| compound | symmetry | system | functional | remark | theoretical electronic band gap [eV] | experimental value |
|---|---|---|---|---|---|---|
| CaSnZr₂O₆ | #123 | 4 GPa | PBE0@PBE | - | 4.8 | - |
| InGaS2 | R3m | - | GW (G0W0 from PBE) | - | 1.9 | - |
| Sn₅Si₇ | #156 | biaxial ε∥ = +0.8%, (101̄0) plane | HSE06 | - | 0.3 | - |
| ordered W₀.₂₅Mo₀.₇₅Se₂ | #25 | - | GFN1-xTB (tight binding) | doubtful: it relaxed to a cell whose proportions differ from the given one's by over 8% | 1.1 | - |
| Zr₃Ge₃N₈ | #146 | - | HSE06@PBE | - | 2.2 | - |
| WMoN2 | Pmc21 | -2.4% biaxial strain in the (010) plane, other dimensions held | PBEsol | - | 0.0 | - |
| In3GaPAs3 | R3m | -3% uniaxial strain along [11-20] | PW91 | - | 0.0 | - |
| Ba₄OBr₆ | #186 | -0.75% uniaxial strain parallel to [0001] | PBE | - | 4.2 | - |
| ordered W₀.₅Mo₀.₅S₂ | #187 | biaxial ε∥ = +2%, (0001) plane | GW (G0W0 from PBE) | - | 1.1 | unstrained W0.5Mo0.5S2 (alloy, P63/mmc): band gap = 1.4 eV (photoluminescence at ambient conditions) |
| Ba2SnZrO6 | P4/mmm | - | AM05 | - | 1.8 | BaZr0.5Sn0.5O3 (alloy, Pm-3m): band gap = 4.2 eV (UV-vis diffuse reflectance at room temperature) |
| BiBr | #12 | - | GW (G0W0 from PBEsol) | - | 1.2 | - |
| SrGa2PbO6 | R-3 | at 3 GPa | PBEsol | - | 2.3 | - |
| Cd3HgO4 | Pm-3m | - | WC | - | 0.0 | - |
| 6H-SiC | #186 | biaxial ε∥ = +1.2%, (112̄0) plane | LDA | - | 1.9 | unstrained SiC (6H, P63mc): band gap = 2.86 eV (300 K) |
| AuAs₃ | #123 | - | PBEsol | - | 0.0 | - |
| ordered Mg₀.₅Cd₀.₅Se | #156 | - | PBE | - | 1.3 | - |